monoclinic ZrTeS4 in No. 10 was studied in PET-OMAD-S+D3(BJ) (machine-learned potential), where its volume equals 21.6 Å³/atom.
Within r2SCAN+D3(BJ), C24H20Si in P-421c (+1% biaxial strain in the (110) plane) (remark: doubtful: the cell isn't fully relaxed) is found to have a volume of 9.6 Å³/atom. As measured, unstrained C24H20Si (P-421c) has a volume of 10.29 Å³/atom (293 K, diffraction).
Within GGA-PBEsol, FeCo4Mn8 in C2/m (at 8 GPa) (remark: doubtful) is found to have a volume of 10.0 Å³/atom.
Within Stillinger-Weber (force field), rhombohedral Cd6S5Se in No. 160 (at 1 GPa) is found to have a volume of 24.9 Å³/atom.
Within MACE-MPA-0 (machine-learned potential), tetragonal Ni3Mn in No. 139 is found to have a volume of 11.5 Å³/atom. In the lab, Ni3Mn (Pm-3m) shows a volume of 11.60 Å³/atom (diffraction).
CClF3 in Cmc21 was studied in r2SCAN+rVV10, where its volume equals 15.2 Å³/atom.
Within r²SCAN, Nb2Mn3Au in P63/mmc is found to have a volume of 14.0 Å³/atom.
trigonal Al3Y9SO2 in No. 164 was studied in r²SCAN, where its volume equals 22.8 Å³/atom.
Within SevenNet-0 (machine-learned potential), scheelite-type WBaO4 in No. 88 is found to have a volume of 17.6 Å³/atom.
Within GGA-PBEsol, orthorhombic CoFeSe3 in No. 36 is found to have a volume of 15.4 Å³/atom.
Within DFT-LDA, trigonal MnMgTeO6 in No. 149 (at 8 GPa) (remark: not the ground state) is found to have a volume of 9.8 Å³/atom.
triclinic C8H10N14O4 in No. 2 (under biaxial strain of -2% in the (001) plane) was studied in HSE06+D3, where its volume equals 9.7 Å³/atom. Experiment gives unstrained C8H10N14O4 (P-1) a volume of 9.96 Å³/atom (150 K, diffraction).
monoclinic Cu2MgSiS2Se2 in No. 5 was studied in HSE, where its volume equals 20.5 Å³/atom.
Pb4Bi4Se5Te5 in Pm (+2.4% biaxial strain in the (001) plane) was studied in GFN1-xTB (tight binding), where its volume equals 28.5 Å³/atom.
Within r²SCAN, tetragonal PbSn4Se5 in No. 87 is found to have a volume of 27.8 Å³/atom.
Within GGA-PBEsol, orthorhombic TiZnO3 in No. 62 is found to have a volume of 9.9 Å³/atom.
Within PBEsol+SOC, orthorhombic ordered Be2Hf0.25Ti0.75 in No. 69 is found to have a volume of 11.6 Å³/atom.
Within PET-OMat-S+D3(BJ) (machine-learned potential), TaMnCoAl in F-43m (+2.4% biaxial strain in the (110) plane) is found to have a volume of 13.1 Å³/atom.
Within r²SCAN, cubic CoFeTaTi in No. 216 (under biaxial strain of -2% in the (001) plane) is found to have a volume of 13.5 Å³/atom.
monoclinic ordered Ba0.5Ca0.5Cu4P2 in No. 12 was studied in PET-OMat-S (machine-learned potential), where its volume equals 16.6 Å³/atom.
SiF4 in I-43m was studied in DFT-LDA, where its volume equals 13.1 Å³/atom. In experiments on it, the volume is 15.83 Å³/atom (diffraction).
NbNiSi in Imma was studied in BEEF-vdW, where its volume equals 13.3 Å³/atom.
HfNb3Co8Cu4 in Pm-3m was studied in SevenNet-l3i5 (machine-learned potential), where its volume equals 12.7 Å³/atom.
ZnCd4S4Se in P1 (-1.5% uniaxial strain along [010]) was studied in Stillinger-Weber (force field), where its volume equals 24.2 Å³/atom.